DFT results

AgNCO (No. 63); rev-vdW-DF2 (remark: doubtful: it relaxed to a cell whose proportions differ from the given one's by over 8%); calculated bandgap energy 2.0 eV [measured: optical gap 4.0 eV (optical)]
Ba3SrGe2O6 (P-3m1), -1% biaxial strain in the (10-10) plane; DFT-PBEsol; calculated bandgap energy 2.3 eV
ordered AgGaS$_{1.5}$Se$_{0.5}$ (No. 160); rev-vdW-DF2; calculated bandgap energy 0.0 eV
La$_3$Rh$_4$Ge$_4$ (No. 71), (001)-plane biaxial strain: +1.5%; DFT-PBEsol; calculated bandgap energy 0.0 eV
CuNCO (No. 11), +1.5% equibiaxial strain in (001), other strain components zero; TPSSh; calculated bandgap energy 4.0 eV
Rh$_2$NiAl$_4$ (No. 166); DFT-PBEsol; calculated bandgap energy 0.0 eV
Mo$_3$IrN (No. 221), lattice parameters set to Cr$_3$IrN values; AM05; calculated bandgap energy 0.0 eV
MgSn$_2$As$_2$ (No. 166); hybrid DFT (HSE06); calculated bandgap energy 0.0 eV
Li$_3$BiO$_4$ (No. 217); TASK; calculated bandgap energy 2.3 eV
Rb$_2$InBiBr$_6$ (No. 146); PBE0; calculated bandgap energy 2.9 eV
Pt$_5$CoCu$_4$Bi$_2$ (No. 8); DFT (r2SCAN); calculated bandgap energy 0.0 eV
TiPtAl$_2$ (No. 123); MS-PBEl; calculated bandgap energy 0.0 eV
Mo, (111)-plane biaxial strain: -0.75%; DFT (LDA); calculated bandgap energy 0.0 eV [measured: unstrained Mo (Im-3m): band gap 0 eV (a metal, no gap)]
Sr$_4$PBiS (No. 107), under 1 GPa; hybrid DFT (HSE06); calculated bandgap energy 1.1 eV
Sc$_{10}$MnRu (No. 2); hybrid DFT (HSE06); calculated bandgap energy 0.0 eV
Mo5CuAl4 (P4/mmm), on the lattice of Ti5CuAl4; BEEF-vdW; calculated bandgap energy 0.0 eV